Formula  Symmetry  System  experimental value  Theory  Calculated band-gap energy [eV]
BaLaCuS<sub>2</sub>Se  Cmcm  biaxially strained by +3% in the (100) plane  -  r2SCANh  1.97
2H delafossite silver aluminate  -  +1.2% [11-20]/[1-100] shear strain  unstrained AgAlO2 (β, cristobalite type): band gap 2.95 eV  HSE06  2.89
cobalt platinum nickel silicide CoPtNi<sub>2</sub>Si<sub>4</sub>  I4mm  biaxially strained by +1.2% in the (001) plane  -  HSE06  0.00
tetragonal germanium dioxide  -  +1% [100] uniaxial strain  unstrained GeO2 (rutile, P42/mnm): band gap 4.68 eV (10 K, optical absorption)  PBE0@PBE  4.16
In2SnSe  Amm2  -  -  HSE06  0.00
hafnium indium oxide Hf<sub>3</sub>InO  Cmcm  biaxially strained by +1.5% in the (001) plane  -  r2SCAN  0.00
Ir<sub>8</sub>CuAg intermetallic  P4/m  -  -  r2SCAN  0.00
cesium sodium lithium bromide Cs<sub>2</sub>NaLi<sub>2</sub>Br<sub>5</sub>  P1  -3% [100] uniaxial strain  -  HSE06  5.51
AuCd-type MoPt  -  -1% [100] uniaxial strain  -  HSE06  0.00
C<sub>18</sub>H<sub>12</sub>ClN<sub>3</sub>O<sub>3</sub>  P-1  -  -  GW (G0W0 from r2SCAN)  3.97
magnesium beryllium zinc selenide MgBeZn<sub>3</sub>Se<sub>5</sub>  Imm2  -  -  HSE06  2.90
tungsten digermanide (WGe<sub>2</sub>)  I4/mmm  biaxially strained by +1.2% in the (110) plane  -  HSE12s  0.00